[PET-OMat-S (machine-learned potential)] ZrVCu2Ga4 (P4mm): G_H = 52.77 GPa, Hill Young's modulus E_H = 134.2 GPa, second-order elastic constant C11 = 145.8 GPa, second-order elastic constant C12 = 77.63 GPa, second-order elastic constant C13 = 75.20 GPa, second-order elastic constant C33 = 136.1 GPa
[MACE-MPA-0 (machine-learned potential)] AgAuSnO2 (C2/c), on the lattice of AgAuPbO2: G_H = 8.20 GPa, Hill Young's modulus E_H = 22.19 GPa, Voigt-Reuss-Hill Poisson ratio ν_VRH = 0.353, longitudinal sound velocity v_l (polycrystalline) = 2.103 km/s, S-wave velocity of the polycrystalline material = 1.004 km/s, θ_D from the mean sound velocity = 126.9 K
[DFT (LDA)] Sc2MnAgC (P4/mmm) (remark: not the ground state; doubtful): G_H = 74.29 GPa, Hill Young's modulus E_H = 190.9 GPa, second-order elastic constant C11 = 281.7 GPa, second-order elastic constant C12 = 38.21 GPa, second-order elastic constant C13 = 76.49 GPa, second-order elastic constant C33 = 419.9 GPa
[rVV10] C10H2F4O2Te (P-1): G_H = 5.19 GPa, Hill Young's modulus E_H = 14.03 GPa, Voigt-Reuss-Hill Poisson ratio ν_VRH = 0.351
[PET-MAD-S 1.6 (machine-learned potential)] SrYF5 (Immm): G_H = 17.93 GPa, Hill Young's modulus E_H = 48.93 GPa, Voigt-Reuss-Hill Poisson ratio ν_VRH = 0.364, longitudinal sound velocity v_l (polycrystalline) = 5.067 km/s, S-wave velocity of the polycrystalline material = 2.342 km/s, θ_D from the mean sound velocity = 290.8 K
[SevenNet-l3i5 (machine-learned potential)] NiCo2CuSn4 (C2/m): G_H = 19.81 GPa, Hill Young's modulus E_H = 56.24 GPa, Voigt-Reuss-Hill Poisson ratio ν_VRH = 0.419, longitudinal sound velocity v_l (polycrystalline) = 4.127 km/s, S-wave velocity of the polycrystalline material = 1.539 km/s, θ_D from the mean sound velocity = 199.4 K
[SevenNet-l3i5 (machine-learned potential)] Ti2FeIrCo2Al2 (P-4m2): G_H = 69.26 GPa, Hill Young's modulus E_H = 187.3 GPa, second-order elastic constant C11 = 305.4 GPa, second-order elastic constant C12 = 135.2 GPa, second-order elastic constant C13 = 176.2 GPa, second-order elastic constant C33 = 323.2 GPa
[MACE-MPA-0 (machine-learned potential)] InBiSi2O7 (C2): G_H = 52.60 GPa, Hill Young's modulus E_H = 137.4 GPa, Voigt-Reuss-Hill Poisson ratio ν_VRH = 0.306, longitudinal sound velocity v_l (polycrystalline) = 5.775 km/s, S-wave velocity of the polycrystalline material = 3.054 km/s, θ_D from the mean sound velocity = 430.4 K
[PET-MAD-S 1.6 (machine-learned potential)] CaWS4 (I4_1/a): G_H = 16.92 GPa, Hill Young's modulus E_H = 44.96 GPa, second-order elastic constant C11 = 74.25 GPa, second-order elastic constant C12 = 32.74 GPa, second-order elastic constant C13 = 32.02 GPa, second-order elastic constant C33 = 55.91 GPa
[AM05] wurtzite HgTe (P63mc): G_H = 13.46 GPa, Hill Young's modulus E_H = 36.38 GPa, second-order elastic constant C11 = 60.63 GPa, second-order elastic constant C12 = 34.85 GPa, second-order elastic constant C13 = 26.36 GPa, second-order elastic constant C33 = 70.94 GPa; vs experiment: HgTe (F-43m): shear modulus = 14.7 GPa, Young's modulus = 39.4 GPa (290 K, Hill average from single-crystal stiffnesses)
[MACE-MPA-0 (machine-learned potential)] Pt2CoAl3 (P4/mmm): G_H = 63.15 GPa, Hill Young's modulus E_H = 171.8 GPa, second-order elastic constant C11 = 284.2 GPa, second-order elastic constant C12 = 148.9 GPa, second-order elastic constant C13 = 184.1 GPa, second-order elastic constant C33 = 243.4 GPa
[MACE-MPA-0 (machine-learned potential)] Au2AsPS8 (P-4): G_H = 8.92 GPa, Hill Young's modulus E_H = 22.86 GPa, second-order elastic constant C11 = 48.51 GPa, second-order elastic constant C12 = 1.21 GPa, second-order elastic constant C13 = 12.32 GPa, second-order elastic constant C33 = 18.42 GPa